GFN1-xTB (tight binding) run on trigonal W4S7Se in P3m1, +0.5% biaxial strain in the (0001) plane finished: V/N = 17 Å³/atom
GGA-PBE run on BiSbTe3, 2D sheet finished: electron band mass = 0.09 m0
GGA-PBEsol run on tetragonal TiNbC2 in P4/mmm finished: V/N = 11 Å³/atom
PBE+D4 run on cubic KCdF3 finished: electron band mass = 0.45 m0
GFN1-xTB (tight binding) run on orthorhombic InGaN2 in Pmn2_1 finished: V/N = 15 Å³/atom
r²SCAN run on tetragonal LiTaO3 in P4/mbm finished: m_h* (harmonic average over directions) = 1.727 m0
CHGNet 0.3.0 (machine-learned potential) run on Nb2O5 in Pbam, -0.5% uniaxial strain along [010] (remark: doubtful: it relaxed to a cell whose proportions differ from the given one's by over 8%) finished: strain-induced change in total energy = 0.019 meV atom⁻¹, uniaxial stress (tension positive) = -0.061 GPa
DFT-LDA run on PtFeNi6 in Cmmm (remark: doubtful: it includes the strain energy of another functional's geometry) finished: heat of formation = 0.0 eV atom⁻¹
GGA-PBEsol run on monoclinic CdSb2 in P2_1/m finished: ρ = 7.200 g/cm3, nearest-neighbor distance averaged over all atoms = 2.965 Å, length of lattice vector a = 5.342 Å, unit-cell parameter b = 4.177 Å, lattice constant c = 7.360 Å, conventional-cell β = 91.56 °
GGA-PBEsol run on trigonal CdHgZnTe3 in P3m1 finished: length of lattice vector a = 4.494 Å, lattice constant c = 11.03 Å, ρ = 6.555 g/cm3, nearest-neighbor distance averaged over all atoms = 2.719 Å, minimum distance from Zn to its nearest neighbors = 2.626 Å, longest Zn–neighbour distance in the first coordination sphere = 2.703 Å
PBE+D3(BJ) run on trigonal Hf3Zr2Se10 in P-3m1, +1% biaxial strain in the (0001) plane finished: V/N = 25 Å³/atom
MS2 run on monoclinic Sc2GeSiO7 in Cm (remark: doubtful: it includes the strain energy of another functional's geometry) finished: heat of formation = -2.9 eV atom⁻¹
GGA-PBE run on tetragonal MnCo3 in P4/mmm finished: ρ = 9.102 g/cm3, nearest-neighbor distance averaged over all atoms = 2.454 Å, length of lattice vector a = 2.463 Å, lattice constant c = 6.969 Å, ⟨d_NN⟩ (Co site, 12-fold coordination) = 2.460 Å
GGA-PBEsol run on NaTlSb2Se4 in C2/m, -1% uniaxial strain along [001] finished: length of lattice vector a = 14.53 Å, unit-cell parameter b = 4.137 Å, lattice constant c = 7.136 Å, ρ = 6.174 g/cm3, nearest-neighbor distance averaged over all atoms = 2.865 Å, minimum distance from Na to its nearest neighbors = 3.020 Å
MACE-MPA-0+D3(BJ) (machine-learned potential) run on rhombohedral LuGa3O6 in R3 finished: heat of formation = -2.5 eV atom⁻¹
r²SCAN run on BaAl2 in P4/nmm finished: theoretical band gap E_g = 0.0 eV
PBEsol0 run on In2TeSe in R3m finished: theoretical band gap E_g = 0.9 eV
GW (G₀W₀@PBE) run on wurtzite BP, -3% uniaxial strain along [11-20] finished: theoretical band gap E_g = 1.4 eV; vs experimental value: unstrained BP (F-43m): band gap = 2.0 eV (298 K)
GGA-PBE run on rhombohedral AgInO3 in R3m finished: heat of formation = -0.7 eV atom⁻¹
HSE06@PBE run on W2MoSe6, 2D sheet, on the lattice of W2MoS6 finished: theoretical band gap E_g = 1.9 eV
HSE06@PBE run on K2TeOF4 in Cmcm, at 1.5 GPa finished: theoretical band gap E_g = 6.5 eV
HSE06@PBE run on wurtzite CdTe, -1% biaxial strain in the (0001) plane finished: theoretical band gap E_g = 1.3 eV; vs experimental value: CdTe (P63mc): band gap = 1.47 eV (film, UV-Vis absorption)
r2SCAN+rVV10 run on NbWS2Te2 in P-6m2, +2.25% shear strain between [11-20] and [0001] finished: nearest-neighbor distance averaged over all atoms = 2.616 Å, minimum distance from S to its nearest neighbors = 2.447 Å, longest S–neighbour distance in the first coordination sphere = 2.449 Å
GGA-PBE run on orthorhombic HfSO5 in Pnma finished: V/N = 16 Å³/atom